hybrid DFT (HSE06) predicts that Ag2HgPbTe4 in I-42m, #121 has a calculated VBM–CBM gap of 0.00 eV.

optB88-vdW predicts that GeLu3Se2 in Immm, #71 has a calculated VBM–CBM gap of 0.00 eV.

hybrid DFT (HSE06) gives AuGePSe in R3m, #160 a calculated VBM–CBM gap of 0.00 eV.

evGW0@r2SCAN gives InMgRhTi in F-43m, #216 (with the lattice vectors of MgTiRhAl) a calculated VBM–CBM gap of 1.11 eV.

HISS predicts that Cu2HgSe3SnTe in Cm, #8 (remark: doubtful) has a calculated VBM–CBM gap of 0.76 eV.

PBEsol0 gives Rb4AuCl3 in Pm-3m a calculated VBM–CBM gap of 4.75 eV.

optB86b-vdW predicts that LiSc2NbO6 in R3 has a calculated VBM–CBM gap of 3.77 eV.

optB88-vdW predicts that In2IrLa in Cmcm, #63 has a calculated VBM–CBM gap of 0.00 eV.

DFT (PBEsol) predicts that HgLaOSb in P4/nmm, #129 has a calculated VBM–CBM gap of 0.00 eV.

BEEF-vdW gives HgPb2S4Sn in Pmm2, #25 a calculated VBM–CBM gap of 0.00 eV.

HSE06+D3(BJ) gives Nb2S in P4/nmm a calculated VBM–CBM gap of 0.00 eV.

hybrid DFT (HSE06) predicts that β-magnesium silver antimonide ((100) plane strained biaxially by +2.25%) has a calculated VBM–CBM gap of 0.00 eV. As measured, unstrained MgAgSb (I-4c2) has a band gap of 0.16 eV (estimate from experiment).